{"formula": "CdHOBr", "sg": "P63mc", "case": "+4.5% biaxial strain in the (0001) plane, other dimensions held", "xc": "r2SCAN", "total (electronic + ionic) dielectric constant": 10}
{"formula": "Mg6CdZnTe8", "sg": "P4/mmm", "xc": "TASK", "calculated Eg [eV]": 0.0}
{"formula": "TiNbCN", "sg": "Pmm2", "xc": "r²SCAN+SOC", "calculated Eg [eV]": 0.0}
{"formula": "BaZn2Ni", "sg": "R3m", "xc": "PBEsol+DMFT", "largest persistent d-electron local moment in the paramagnet [μB]": 0.040, "largest unscreened (instantaneous) d-shell local moment [μB]": 0.862, "quasiparticle mass enhancement": 1.077}
{"formula": "Mn2GeSe4", "sg": "Cmmm", "case": "on the lattice of Mn2SnSe4", "xc": "optB86b-vdW+SOC", "density of states within about 0.2 eV of the Fermi energy [states/eV per atom]": 0.381, "highest spin magnetic moment among all atomic sites [μB]": 4.063, "maximum absolute local orbital moment [μB]": 0.025}
{"formula": "AlPS4", "sg": "I-4", "case": "-3% biaxial strain in the (001) plane", "xc": "PBEsol on HSE06 bands+SOC", "directionally averaged electron mobility at 300 K [cm2/V·s]": 34.58, "average electron mobility in the strained plane at 300 K [cm2/V·s]": 25.89, "electron mobility μe normal to the strain plane at 300 K [cm2/V·s]": 51.95, "hole mobility μh at 300 K (averaged over directions) [cm2/V·s]": 19.44, "mean in-plane hole mobility at 300 K (plane of strain) [cm2/V·s]": 17.71, "μh,⊥ (⊥ to strained plane, T = 300 K) [cm2/V·s]": 22.89}
{"formula": "PbSi2CGe2", "sg": "Cm", "xc": "GAM", "density of states within about 0.4 eV of the Fermi energy [states/eV per atom]": 0.061}
{"formula": "BeZn4S4Se", "sg": "R3m", "xc": "MACE-MPA-0 (machine-learned potential)", "cell volume per atom [Å^3/atom]": 20}
{"formula": "LaRuRhP2", "sg": "I-4m2", "xc": "HSE03", "cell volume per atom [Å^3/atom]": 18}
{"formula": "MgHg2Zn5Te8", "sg": "P3m1", "xc": "PET-OMAD-S+D3(BJ) (machine-learned potential)", "ΔEf [eV atom⁻¹]": -0.3}
{"formula": "Sc5Co4Cu", "sg": "P4/mmm", "xc": "r2SCAN", "remark": "doubtful: the cells may be in different spin or electronic states, so their differences needn't come from the stated change; without LO-TO splitting", "maximum zone-center phonon frequency (no LO-TO splitting) [cm^-1]": 323}
{"formula": "tantalum pentoxide", "sg": "C2/m", "xc": "PBEsol", "remark": "doubtful: a label or description may not fit the structure that was computed", "cell volume per atom [Å^3/atom]": 18, "expt.": "Ta2O5 (Pmmm): volume = 12.73 Å³/atom (diffraction)"}
{"formula": "Li4Br2IClF4", "sg": "Amm2", "xc": "r²SCAN+SOC", "calculated Eg [eV]": 1.1}
{"formula": "Sr2CdAgIn2", "sg": "Cm", "xc": "N12", "density of states within about 0.4 eV of the Fermi energy [states/eV per atom]": 0.492, "mixing enthalpy with respect to Imm2 SrAgIn and Imm2 SrCdIn [meV/atom]": -3.212}
{"formula": "CdZnSSe", "sg": "P3m1", "case": "-2.4% biaxial strain in the (0001) plane", "xc": "PBEsol", "lowest zone-center optical phonon frequency (negative if imaginary) [cm^-1]": 25.34}
{"formula": "TiPt2Ga", "sg": "P63/mmc", "xc": "r2SCAN", "cell volume per atom [Å^3/atom]": 16}
{"formula": "Ti5Ir", "sg": "Cmmm", "xc": "PBEsol", "ΔEf [eV atom⁻¹]": -0.4}
{"formula": "WNi3", "sg": "Pm-3n", "xc": "HSE06", "density of states within about 0.2 eV of the Fermi energy [states/eV per atom]": 0.245, "Hill shear modulus [GPa]": 77.59, "VRH Young's modulus [GPa]": 212.5, "elastic modulus C11 [GPa]": 515.5, "elastic modulus C12 [GPa]": 148.5, "elastic modulus C44 [GPa]": 39.77}
{"formula": "LiCdSeI", "sg": "R3m", "xc": "PBEsol", "Debye temperature ΘD from the average sound velocity [K]": 156.2}
{"formula": "LiGaS2", "sg": "I-42d", "xc": "PET-MAD-S 1.6 (machine-learned potential)", "elastic modulus C44 [GPa]": 35.40, "νH": 0.283, "isotropic aggregate VP [km s⁻¹]": 5.162, "transverse sound velocity vt of the polycrystalline aggregate [km s⁻¹]": 2.839, "Debye temperature ΘD from the average sound velocity [K]": 347.0}
{"formula": "PdNb2S6", "sg": "C2/m", "xc": "optB88-vdW", "ΔEf [eV atom⁻¹]": -1.0}
{"formula": "HfNbMo2", "sg": "P4/mmm", "xc": "HSE06", "calculated Eg [eV]": 0.0}
{"formula": "C2HgN2", "sg": "I-42d", "case": "at 1.5 GPa", "xc": "rVV10", "cell volume per atom [Å^3/atom]": 18, "expt.": "C2HgN2 (I-42d) at ambient pressure: volume = 20.90 Å³/atom (diffraction)"}
{"formula": "RhAg4", "sg": "I4/m", "xc": "r2SCAN", "lowest zone-center optical phonon frequency (negative if imaginary) [cm^-1]": 106.2}
{"formula": "MgRhPtAu", "sg": "Pmmm", "xc": "PBEsol", "transverse sound velocity vt of the polycrystalline aggregate [km s⁻¹]": 2.188, "Debye temperature ΘD from the average sound velocity [K]": 295.0}
{"formula": "LaY2F3At6", "sg": "Cm", "xc": "PET-MAD-S 1.6+D3(BJ) (machine-learned potential)", "remark": "without LO-TO splitting", "maximum zone-center phonon frequency (no LO-TO splitting) [cm^-1]": 265}
{"formula": "gadolinium vanadate", "sg": "P4/nbm", "case": "-1% uniaxial strain along [110]", "xc": "PBEsol", "highest spin magnetic moment among all atomic sites [μB]": 6.882, "ΔE vs. the undeformed cell [meV/atom]": 0.519, "uniaxial stress (+ tensile, − compressive) [GPa]": -1.407}
{"formula": "HfSn2GeO8", "sg": "P2/m", "xc": "MACE-MPA-0 (machine-learned potential)", "lowest zone-center optical phonon frequency (negative if imaginary) [cm^-1]": 91.42}
{"formula": "CrMoRu", "sg": "Imma", "xc": "PBEsol", "calculated Eg [eV]": 0.0}
{"formula": "pyrochlore Lu2V2O7", "sg": "Fd-3m", "case": "+2.4% uniaxial strain along [110]", "xc": "HSE06", "highest spin magnetic moment among all atomic sites [μB]": 0.880, "ΔE vs. the undeformed cell [meV/atom]": 4.721, "uniaxial stress (+ tensile, − compressive) [GPa]": 5.634, "expt.": "unstrained Lu2V2O7 (Fd-3m): ordered moment = 0.97 μB (powder, for V, 5 K, SQUID saturation moment per V)"}
{"formula": "MoNi2", "sg": "P6/mmm", "xc": "r²SCAN+rVV10", "density of states within about 0.2 eV of the Fermi energy [states/eV per atom]": 0.799, "Fermi-surface average of vF [10⁵ m/s]": 4.359}
{"formula": "MgZn2In2Se6", "sg": "P1", "xc": "LDA+U", "electron band mass [m0]": 0.11}